Computed values

Within r²SCAN, Zr6C (P-31m) is found to have an electronic DOS in a window of about ±0.2 eV centered on the Fermi energy of 0.771 states/eV per atom.
Within rVV10, C14H12N2S4 (P-1) (at 2 GPa) is found to have a volume per atom of 10 Å³ per atom.
La2SSe2 (C2/m) was studied in PET-MAD-S 1.6 (machine-learned potential), where its softest optical mode frequency at q = 0 (negative if unstable) equals 42.36 cm⁻¹.
Cs3RbOI2 (Immm) (+2% biaxial strain in the (001) plane) was studied in GGA-PBEsol, where its computed smallest direct gap equals 1.020 eV.
ordered Mo0.25W0.75Co2 (P-4m2) was studied in SevenNet-l3i5 (machine-learned potential), where its modulus of rigidity (Hill average) equals 133.3 GPa, its Hill-averaged Young's modulus equals 350.7 GPa, its elastic stiffness constant C11 equals 523.2 GPa, its elastic stiffness constant C12 equals 187.1 GPa, its elastic stiffness constant C13 equals 242.8 GPa and its elastic stiffness constant C33 equals 454.9 GPa.
LuHgSn2 (P4/nmm) was studied in r²SCAN-L, where its computed electronic band gap equals 0.0 eV.
Ga4Cd3PtSr2 (P-4m2) was studied in r²SCAN+SOC, where its E_f equals -0.4 eV atom⁻¹.
LiCuZnHfS4 (P222) (+1% uniaxial strain along [010]) was studied in r²SCAN, where its computed electronic band gap equals 1.6 eV.
Within r²SCAN, WHfO5 (Pm) (+2% (001) biaxial strain) is found to have a cell parameter a of 6.533 Å, a b lattice parameter of 3.851 Å, a c lattice constant of 7.336 Å, a volumetric mass density of 7.963 g cm⁻³, a mean NN distance of 1.903 Å and a d_min(Hf–first shell) of 1.960 Å.
Within HSE, ordered Cs0.25Rb0.25K0.5CaBi (I4mm) is found to have a volume per atom of 43 Å³ per atom.
CrRbTeO6 (P312) (at 5 GPa) was studied in WC, where its magnetization M equals 0.1 μB/atom.
InB3AsPSb2 (I212121) was studied in GGA-PBEsol, where its computed electronic band gap equals 0.0 eV.
MnFe3PtNi (Pmm2) (at 2.5 GPa) was studied in r²SCAN, where its electronic DOS in a window of about ±0.2 eV centered on the Fermi energy equals 0.442 states/eV per atom, its spin polarization around the Fermi energy equals -36.48 % and its maximum local spin moment equals 3.595 μ_B.
Within optB88-vdW, Cu5Mo (P-62m) is found to have an electronic DOS in a window of about ±0.2 eV centered on the Fermi energy of 0.521 states/eV per atom.
Within PET-OMat-S (machine-learned potential), MnZn12 (Im-3) is found to have an aggregate compressional wave velocity VP of 3.601 km s⁻¹, a shear sound speed (polycrystalline) of 1.435 km s⁻¹ and a Debye temperature derived from elastic moduli of 194.8 K.
Within r²SCAN, MoCo2Pt (I4/mmm) is found to have an electronic DOS in a window of about ±0.2 eV centered on the Fermi energy of 0.882 states/eV per atom, an average Fermi velocity of 3.449 10⁵ m/s, a spin polarization around the Fermi energy of -20.01 % and a maximum local spin moment of 1.122 μ_B.
Within r²SCAN, ordered K0.5Rb0.5CdSbCl6 (C2) (at the lattice parameters of KRbCd2Ir2Cl12) is found to have a mean NN distance of 2.639 Å and an average of the 6 shortest interatomic distances from the Sb site of 2.647 Å.
Within HSE, AlYCO (R-3m) (-2.4% uniaxial deformation along [11-20]) is found to have a computed smallest direct gap of 1.894 eV.
Within PET-OMAD-S (machine-learned potential), BiCdCsBr6 (P312) is found to have a modulus of rigidity (Hill average) of 4.58 GPa, a Hill-averaged Young's modulus of 12.24 GPa, an elastic stiffness constant C11 of 21.78 GPa, an elastic stiffness constant C12 of 12.73 GPa, an elastic stiffness constant C13 of 6.84 GPa and an elastic stiffness constant C33 of 18.00 GPa.
PdMn5 (Amm2) was studied in r²SCAN+rVV10 (remark: doubtful: it includes the strain energy of another functional's geometry), where its E_f equals 0.5 eV atom⁻¹.
Al6Nb (C2/m) (-0.8% uniaxial deformation along [001]) was studied in GGA-PBEsol, where its electronic DOS in a window of about ±0.2 eV centered on the Fermi energy equals 0.490 states/eV per atom, its E_strain equals 0.599 meV atom⁻¹ and its σ (uniaxial, tension positive) equals -1.345 GPa.
La4Mg4N4SO3 (Cm) (+4.5% biaxial strain parallel to (001), zero out-of-plane strain) was studied in r²SCAN, where its computed smallest direct gap equals 1.367 eV.
Within PBEsol+D3, tetragonal CHN (I4mm) (at 2 GPa) is found to have an electron effective mass m* of 1.75 mₑ.
Within MACE-MPA-0 (machine-learned potential), Al2Rh3Ni3 (Pmmm) is found to have a volume per atom of 13 Å³ per atom.
In experiments on Ga2Ru (Fddd), the optical gap is 0.85 eV (300 K, direct). Within HSE, Ga2Ru (Fddd) is found to have a computed electronic band gap of 0.6 eV.
NiSe2 (Pbca) was studied in r²SCAN, where its electronic DOS in a window of about ±0.4 eV centered on the Fermi energy equals 0.647 states/eV per atom.
Mg2Hf2C (R-3m) was studied in rMS-RPBEl, where its electronic DOS in a window of about ±0.2 eV centered on the Fermi energy equals 0.405 states/eV per atom.
Within r²SCAN, In4Ti2Ca (I4/mmm) is found to have an electronic DOS in a window of about ±0.2 eV centered on the Fermi energy of 0.839 states/eV per atom, a modulus of rigidity (Hill average) of 43.77 GPa, a Hill-averaged Young's modulus of 109.9 GPa, an elastic stiffness constant C11 of 117.7 GPa, an elastic stiffness constant C12 of 61.91 GPa and an elastic stiffness constant C13 of 48.19 GPa.
When LiCl (Fm-3m) is measured, the static permittivity is 11.95 (tabulated). Within LDA, LiCl (P63mc) is found to have a static εr of 4.
Experiment gives InP (F-43m) a volume of 25.41 Å³/atom (diffraction). wurtzite InP was studied in vdW-DF-cx, where its volume per atom equals 26 Å³ per atom.
CsAu2Br3 (Cmcm) was studied in LDA, where its direction-averaged hole mass mh (harmonic mean) equals 0.896 mₑ.
ordered Na0.5Li0.5ScS2 (P3m1) was studied in evGW0@r²SCAN, where its computed smallest direct gap equals 4.442 eV.